When a (110) film of lutetium monoselenide (approximately 10 Å thick, with Pb on the outermost Lu sites) is calculated with PBEsol, the calculated band-gap energy is 0.00 eV.

When a neutral vacancy on the Ge sublattice (VGe) in SiGe in Pmma (supercell size: 32 atoms, chemical potential limit: Si-rich) is calculated with MACE-MPA-0 (machine-learned potential), the E_f is 2.28 eV.

We ran PBE on the (001) surface of IrSi in P213 (9.5 Å film) and found that its WF is 4.68 eV. In experiments on IrSi (Pnma), the work function is 5.08 eV (photoemission in UHV).

We ran PBE on a sheet of Nb2W2S4Te3Se (remark: doubtful: it includes the strain energy of another functional's geometry) and found that its mixing enthalpy ΔH_mix with respect to NbWS2Se2 and NbWS2Te2 in the same 2D structure is 0.027 meV atom⁻¹.

When a LiMg2Ga(110) slab in Fm-3m (9.2 Å slab) is calculated with LDA, the specific surface energy is 0.72 J/m^2.

We ran PBE on a Ti dopant on a Ta site (TiTa) in trirutile magnesium ditantalate (1 out of 8) and found that its lattice constant a is 4.764 Å, its c lattice constant is 9.237 Å, its average nearest-neighbor distance at the 6-coordinate dopant site is 1.986 Å and its change in cell volume per atom is -0.573 %.

When a ZnHgTe2(11-20) slab in R3m (9.1 Å slab) is calculated with SevenNet-l3i5 (machine-learned potential), the specific surface energy is 0.11 J/m^2.

We ran vdW-DF-cx on a neutral vacancy on the Ge sublattice (VGe) in SnGeSi6 in P-42m (32-atom cell, chemical potentials of the pure elements) (remark: doubtful: it includes the strain energy of another functional's geometry) and found that its E_f is 2.04 eV.

We ran r2SCAN on a neutral vacancy on the Si sublattice (VSi) (6-fold site) in PtNi3Si4 in Amm2 (32-atom cell, chemical potentials of the pure elements) (remark: doubtful: it includes the strain energy of another functional's geometry) and found that its E_f is 1.00 eV.

When a neutral vacancy on the Se sublattice (VSe) (3-fold site) in a sheet of Sb2Se2Te (supercell of 35 atoms at an in-plane biaxial strain of +1.5%) is calculated with PBE (remark: doubtful), the CBM depth below vacuum is 4.17 eV.

We ran PBEsol on ScAlN2 in Pna21 and found that its calculated widest DOS gap near the Fermi level E_F is 2.495 eV and its calculated HOMO-LUMO gap is 2.495 eV.

When a rutile vanadium(IV) oxide(001) slab (5.6 Å slab) is calculated with PBEsol, the mean nearest-neighbor separation is 1.775 Å, the height difference between the highest and lowest nuclei in the film is 4.414 Å and the min. internuclear distance is 1.741 Å.